First-principles data

O8Si3Sr2 (P21/c, No. 14)
functional: DFT (r2SCAN)
bulk modulus B: 66 GPa

RbHgF3 (Pnma)
functional: r2SCAN+rVV10
bulk modulus B: 57 GPa

CdO6Sb2 (P321, No. 150)
functional: DFT (r2SCAN)
bulk modulus B: 158 GPa

CaHf2O6Sr (Pmc21, No. 26)
functional: r2SCAN+rVV10
bulk modulus B: 171 GPa

Pd6TiW (P4/mmm, No. 123)
functional: DFT (r2SCAN)
bulk modulus B: 219 GPa

Nb2S (P4/nmm, No. 129)
functional: r2SCAN+D4
bulk modulus B: 91 GPa

Ce3La6N10 (Cm, No. 8)
functional: DFT (r2SCAN)
bulk modulus B: 128 GPa

SmPS4 (I41/acd)
functional: DFT (r2SCAN)
bulk modulus B: 42 GPa

As32BiCd15CuGe15 (P-4, No. 81)
functional: DFT (r2SCAN)
bulk modulus B: 61 GPa

N3O2RbZr4 (R3m, No. 160)
functional: DFT (r2SCAN)
bulk modulus B: 175 GPa

PdPtSe2 (P21/c)
functional: DFT (r2SCAN)
bulk modulus B: 113 GPa

Hg6SiSe8 (P-42m)
functional: r2SCAN+rVV10
bulk modulus B: 43 GPa

Dy2NaO4Rb (P63/mmc, No. 194)
functional: DFT (r2SCAN)
bulk modulus B: 90 GPa

CuAlCl4 (cuprous aluminum chloride) (P-42c, No. 112)
functional: r2SCAN+rVV10
bulk modulus B: 19 GPa

KSCN (Pbcm)
functional: r2SCAN+rVV10
bulk modulus B: 22 GPa

Na4Sb3Te8Y (P4332, No. 212)
functional: DFT (r2SCAN)
bulk modulus B: 33 GPa

Co5Hf (F-43m, No. 216)
functional: DFT (r2SCAN)
bulk modulus B: 180 GPa

Ga5InPt3 (Imm2, No. 44)
functional: DFT (r2SCAN)
bulk modulus B: 127 GPa

MgAlBO4 (P1)
functional: DFT (r2SCAN)
bulk modulus B: 181 GPa

C3MoTa2 (Immm, No. 71)
functional: DFT (r2SCAN)
bulk modulus B: 339 GPa

Al5N12Sc16 (Pmma, No. 51)
functional: DFT (r2SCAN)
bulk modulus B: 149 GPa

Ti3N4 (titanium(IV) nitride) (R-3m, No. 166)
functional: DFT (r2SCAN)
bulk modulus B: 208 GPa
lab value: Ti3N4 (I-43d): bulk modulus = 290 GPa (X-ray P-V equation of state in a diamond anvil cell)

CO2 (R-3c)
functional: r2SCAN+rVV10
bulk modulus B: 11 GPa
lab value: CO2 (I, Pa-3): bulk modulus = 6.1 GPa

Cs2PtTe2S (P21/m)
functional: r2SCAN+rVV10
bulk modulus B: 24 GPa